Q: What does DFT-PBEsol give for InGaAl2N4 [Pm] (+1.2% biaxial strain in the (010) plane)?
A: The cell volume per atom is 12.1 A^3/atom.

Task: estimate the DFT-r2SCAN result for Zr2Nb3C2N3 [I4mm] (-3% biaxial strain in the (100) plane).
Answer: cell volume per atom 11.3 A^3/atom

Q: What does GFN1-xTB (tight binding) give for GeC (germanium carbide) [Cm, #8] ([010] axis strained uniaxially by -1.2%)?
A: The cell volume per atom is 12.6 A^3/atom.

Q: What does vdW-DF-C09 give for HfSi2O6 [C222, #21] (at 4 gigapascals)?
A: The cell volume per atom is 16.3 A^3/atom.

Task: estimate the MACE-MPA-0 (machine-learned potential) result for rorisite (CaFCl).
Answer: cell volume per atom 17.4 A^3/atom
As measured, it has a volume of 17.23 Å³/atom (diffraction).

Task: estimate the DFT-PBEsol result for PdMg2 [Fm-3m, #225].
Answer: cell volume per atom 20.5 A^3/atom

Q: What does DFT-PBE give for CdZnSnO4 [Imma, #74] ((010) plane strained biaxially by +1.6%)?
A: The cell volume per atom is 13.9 A^3/atom.

Q: What does SCAN give for GaAlAsSb [R3m]?
A: The cell volume per atom is 25.6 A^3/atom.

Q: What does DFT-r2SCAN give for TiVC [P3m1, #156]?
A: The cell volume per atom is 11.8 A^3/atom.

Task: estimate the MACE-MPA-0 (machine-learned potential) result for TaRuO4 [P21/c].
Answer: cell volume per atom 10.6 A^3/atom

Task: estimate the DFT-PBE result for layered lithium cobalt oxide [R-3m, #166] ([0001] axis strained uniaxially by +1.5%).
Answer: cell volume per atom 8.3 A^3/atom
In the lab, unstrained LiCoO2 (R-3m) shows a volume of 8.06 Å³/atom (diffraction).

Q: What does DFT-r2SCAN give for MgSiN2 (magnesium silicon nitride) [P3m1, #156]?
A: The cell volume per atom is 10.8 A^3/atom.

Task: estimate the DFT-PBEsol result for ScZrRu3Ni3 [P-4m2, #115] (at 2.5 gigapascals).
Answer: cell volume per atom 13.5 A^3/atom

Q: What does PET-OMat-S (machine-learned potential) give for MnS (manganese sulfide) [P63/mmc, #194] ([11-20] axis strained uniaxially by -0.8%)?
A: The cell volume per atom is 15.0 A^3/atom.
Experimentally, unstrained MnS (F-43m) has a volume of 21.95 Å³/atom (diffraction).

Task: estimate the DFT-PBEsol result for CdGeSi2O7 [C2, #5].
Answer: cell volume per atom 10.9 A^3/atom

Q: What does DFT-PBEsol give for ZrGe3O8 [Cm]?
A: The cell volume per atom is 11.5 A^3/atom.